Computed values

According to DFT (LDA), VZrS$_4$ in P$\bar{6}$m2, no. 187 has a volume of 18.3 Å³/atom. At the DFT (LDA) level, Cu$_3$Co in R$\bar{3}$m, no. 166 shows a volume of 10.6 Å³/atom. According to DFT-PBE, Na3RbF4 in Imma (Imma order with 50% unlike pairs) has a volume of 16.9 Å³/atom. According to PET-OMat-S+D3(BJ) (machine-learned potential), Sn$_2$MgO$_3$ in P2$_1$/m, no. 11 has a volume of 17.0 Å³/atom. At the MACE-MPA-0+D3(BJ) (machine-learned potential) level, SnGe$_2$SiO$_8$ in Cmm2, no. 35 shows a volume of 9.8 Å³/atom. According to DFT (r2SCAN), La2Sc2InGa2N7 in Imm2 has a volume of 13.1 Å³/atom. According to DFT-PBEsol, zinc-blende GaAs in F-43m has a volume of 23.0 Å³/atom. Experiment gives GaAs (F-43m) a volume of 22.59 Å³/atom (diffraction). At the SevenNet-l3i5 (machine-learned potential) level, RuCoSi2 in P4/mmm (+1.5% biaxial strain in the (001) plane) shows a volume of 12.1 Å³/atom. At the DFT-PBEsol level, InNaO$_2$ in R$\bar{3}$m, no. 166 shows a volume of 15.3 Å³/atom. At the SevenNet-0 (machine-learned potential) level, AlInAsSb in P3m1, no. 156 (+1.5% (10$\bar{1}$0) biaxial strain) shows a volume of 30.3 Å³/atom. At the SevenNet-l3i5+D3(BJ) (machine-learned potential) level, 3R-MoSSe shows a volume of 18.3 Å³/atom. According to DFT (r2SCAN), NbSb$_2$ in C2/m, no. 12 (-1.6% (010) biaxial strain) has a volume of 22.4 Å³/atom. Measurements on unstrained NbSb2 (C2/m) find a volume of 22.25 Å³/atom (130 K, diffraction).